PuHgCs2Cl6 (space group #59) by r²SCAN+rVV10 -> Cs 5p electron count per atom (filled states) 6.0, VBM-referenced center of mass of the occupied Cs 5p partial DOS -7.64 eV, Hg 5d electron count per atom (filled states) 10, VBM-referenced center of mass of the occupied Hg 5d partial DOS -4.31 eV, Pu 6d electron count per atom (filled states) 2.2, Pu 5f electron count per atom (filled states) 4.9
La2AlSi (space group P21/m) by r²SCAN -> maximum sphere-projected spin moment 0.17 μB
PdLiRbF6 (space group #149) by r²SCAN -> average net Bader charge per Rb atom 0.94 e, average net Bader charge per Li atom 0.92 e, average net Bader charge per Pd atom 1.89 e, average net Bader charge per F atom -0.63 e
C10H8Cl2HgN2S2 (space group #15) by r²SCAN+rVV10 -> B/G 2.76, compressional wave velocity 2.66 km/s, transverse sound velocity 1.32 km/s, mean acoustic wave velocity 1.48 km/s, T_Debye 184 K, κ_min 0.52 W/(m·K)
orthorhombic Ni10Zr7 (space group #64) by r²SCAN -> ρλ along the worst axis 28.0 ×10⁻¹⁶ Ω m²
CsSbTeO6 (space group #149) by r²SCAN -> electron effective mass in the ab plane 0.44 m₀, electron effective mass along c 0.94 m₀
Sn8PtY4 (space group #25) by r²SCAN -> bare Drude plasma energy 3.79 eV, minimum principal-axis bare plasma energy ħω_p,min 2.17 eV, lowest plasmon energy 13.66 eV, solar absorptance of an opaque sample 41 %, visible light transmission (VLT) through a 10 nm film 22 %, hyperbolic window width 0.00 eV
Au3Ag12Pd (space group #123) by r²SCAN -> average net Bader charge per Pd atom -0.22 e, average net Bader charge per Ag atom 0.11 e, average net Bader charge per Au atom -0.35 e
Al4GaIrSc (space group #123) by r²SCAN -> R(450 nm) 51 %, R(550 nm) 50 %, R(633 nm) 50 %, R(650 nm) 49 %
Hg5O4Br2 (space group #72) by r²SCAN -> hole effective mass along b 0.80 m₀, hole effective mass along [100] 2.8 m₀, mh* (∥ c) 6.5 m₀
Zn5Pt4Rh (space group #123) by r²SCAN -> ωp 5.32 eV, √⟨v_F²⟩ 7.29 ×10⁵ m/s, figure of merit ρ0λ 14.0 ×10⁻¹⁶ Ω m², ħω_p,min 4.63 eV, largest principal plasma frequency 5.63 eV, ρλ along the most favorable axis 11.7 ×10⁻¹⁶ Ω m²
Ga2Rh2MgLa (space group #164) by r²SCAN -> zz component of the La electric-field-gradient tensor in its principal axis system -3.59 ×10²¹ V/m², ηQ(La) 0.00, magnitude of the La quadrupole coupling constant 17.9 MHz, highest NQR transition frequency for La 3.84 MHz, zz component of the Mg electric-field-gradient tensor in its principal axis system 1.70 ×10²¹ V/m², ηQ(Mg) 0.00
Au5In2Sb2 (space group P-1) by r²SCAN -> zz component of the In electric-field-gradient tensor in its principal axis system -3.37 ×10²¹ V/m², ηQ(In) 0.76, magnitude of the In quadrupole coupling constant 62.9 MHz, highest NQR transition frequency for In 9.97 MHz
VRbCsS3 (space group #12) by r²SCAN+rVV10 -> me* at 13° from [101] 1.9 m₀, me* at 9° from [10−1] 4.5 m₀, effective electron mass in the b direction 9.7 m₀
ScMn3Pt12 (space group P4/mmm) by r²SCAN -> Js 0.66 T, spin polarization at the Fermi level 17 %
AgCsSe4 (space group #19) by HSE06 -> calculated smallest direct band-gap energy Eg,dir 2.11 eV, calculated Eg^SOC 2.05 eV [lab value: band gap 1.63 eV (optical diffuse reflectance)]